DFT results

CaTiPt6 (space group P4/mmm) / PET-OMat-S (machine-learned potential) / bulk modulus K: 170 GPa
Al2NiRh (space group Pmma) / PET-OMat-S (machine-learned potential) / lowest optical phonon frequency at Γ (imaginary shown as negative): 77.98 cm^-1
SrLiP (space group P63/mmc), on the lattice of SrLiAs / DFT (PBEsol) / bulk modulus K: 35 GPa
ordered Cs2Sr0.5Ca0.5MgBi2 (space group Fmm2) / HSE06 hybrid DFT / theoretical energy band gap: 1.1 eV
Pt6HfY (space group Cmmm), Cmmm configuration / r2SCAN meta-GGA / density of electronic states g(E) within roughly 0.4 eV on either side of the Fermi level: 0.461 states/eV per atom / energy per atom referenced to the P4/mmm atomic arrangement: 6.538 meV/atom
Sr5N2Se2 (space group C2/m), at a pressure of 2 GPa / N12-SX / theoretical energy band gap: 1.6 eV
GaIn2PSb2 (space group I-4m2) / r2SCAN meta-GGA / bulk modulus K: 54 GPa
Al12PtCu (space group R-3) / MACE-MPA-0 (machine-learned potential) / bulk modulus K: 95 GPa
GaNbHf2 (space group Cmcm) / DFT (PBEsol) / elastic-constant Debye temperature T_D: 268.6 K
MgAuY2 (space group Fm-3m), +1% equibiaxial strain in (111) / r2SCAN meta-GGA / theoretical energy band gap: 0.0 eV
C6H3F3 (space group C2/c) / r2SCAN+D3(BJ) / E_form: -0.5 eV per atom
C4F6 (space group R-3m) / HSE06+D3 / theoretical minimum vertical band gap: 7.714 eV
Cu2CaSiSe3Te (space group Ama2) / B1WC (remark: doubtful: it includes the strain energy of another functional's geometry) / energy measured from that of the Cm ordering with an unlike-pair fraction of 54%: 12.20 meV/atom
CaLaAg (space group I4mm), on the lattice of CaLaZn / rMS-RPBEl / density of electronic states g(E) within roughly 0.2 eV on either side of the Fermi level: 1.272 states/eV per atom / Fermi velocity averaged over the Fermi surface: 2.827 10⁵ m/s
HfSnZn2O6 (space group R3) / DFT (PBEsol) / E_form: -2.2 eV per atom
beta-Mn2V2O7 (space group C2/m), -2.4% biaxial strain in the (001) plane, other dimensions held / r2SCAN+SOC / net spin moment: 0.9 μB/atom
CdLi2SiSe4 (space group I-42m) / rSCAN / conduction-band effective mass: 0.21 m0
CdTe (space group P6422) / SevenNet-l3i5 (machine-learned potential) / elastic constant C44: 13.52 GPa / ν_H: 0.360 / polycrystalline longitudinal sound velocity: 3.064 km s⁻¹ / polycrystalline shear wave velocity: 1.434 km s⁻¹ / elastic-constant Debye temperature T_D: 150.8 K; vs experiment: CdTe (F-43m): Debye temperature 158 K (from elastic constants, from measured elastic constants); CdTe (zincblende, F-43m): Poisson's ratio 0.41, longitudinal speed of sound 3.35 km/s, transverse speed of sound 1.7 km/s (300 K)
InSiO3 (space group P-31m), -1% uniaxial strain along [1-100] / r2SCAN meta-GGA / reciprocal of the direction-averaged inverse hole effective mass: 1.016 m0 / strain energy E_s: 0.932 meV/atom / applied uniaxial stress (σ > 0 for tension): -2.021 GPa
Na4NiPtSe4 (space group Cm) / HSE06 hybrid DFT / theoretical energy band gap: 1.7 eV
strontium copper tungstate (Sr2CuWO6) (space group I4/m), -0.75% equibiaxial strain in (100) / DFT (PBEsol) / cell volume per atom: 12 Å^3/atom; vs experiment: unstrained Sr2CuWO6 (I4/m): volume 12.40 Å³/atom (diffraction)
ordered SrPtSi0.5Ge2.5 (space group Amm2) / BLYP / density of electronic states g(E) within roughly 0.2 eV on either side of the Fermi level: 0.326 states/eV per atom
C14H8N2Se3 (space group Pca2_1), at a pressure of 4 GPa / r2SCAN+D3(BJ) / cell volume per atom: 10 Å^3/atom; vs experiment: C14H8N2Se3 (Pca21) at ambient pressure: volume 12.67 Å³/atom (296 K, diffraction)
WHfO5 (space group Pm), -1% equibiaxial strain in (001) / PET-OMat-S (machine-learned potential) / strain energy E_s: 3.522 meV/atom / mean in-plane stress σ_∥ (positive = tensile): -4.310 GPa
CdTeMoO6 (space group P-42_1m), uniaxially strained by +3% along [110] / HSE06+BSE / binding energy E_bind of the lowest momentum-direct exciton: 0.784 eV / lowest bright exciton energy: 3.652 eV / n(589 nm) with excitonic effects: 2.374
ordered W0.75Mo0.25Se1.5Te0.5 (space group Pmm2), under +6.75% shear between [010] and [001] / GW (G₀W₀@PBE) / theoretical minimum vertical band gap: 1.304 eV
AlCu (space group Cmcm) / N12 / density of electronic states g(E) within roughly 0.2 eV on either side of the Fermi level: 0.258 states/eV per atom / Fermi velocity averaged over the Fermi surface: 10.61 10⁵ m/s
HfTiFe3Sb2 (space group R3m) / r2SCAN meta-GGA / cell volume per atom: 15 Å^3/atom
Co2RhIrTa4 (space group Amm2) / DFT (PBEsol) / cell volume per atom: 15 Å^3/atom
selenium monosulfide (SeS) (space group P1), +1% equibiaxial strain in (001) / HSE06+D3 / a-axis length: 4.646 Å / cell parameter along the b axis: 4.701 Å / lattice parameter c: 9.224 Å / density: 3.119 g/cm³ / average nearest-neighbor distance ⟨d_NN⟩: 2.144 Å / distance from sulfur to the closest atom in its first coordination shell: 2.032 Å; vs experiment: unstrained SeS (phase not stated): density 3.29 g/cm³
Ni2IrTa (space group P4/mmm) / HSE06 hybrid DFT / bulk modulus K: 275 GPa
Rh5IrTi2 (space group I4/mmm) / PET-OMAD-S (machine-learned potential) / cell volume per atom: 14 Å^3/atom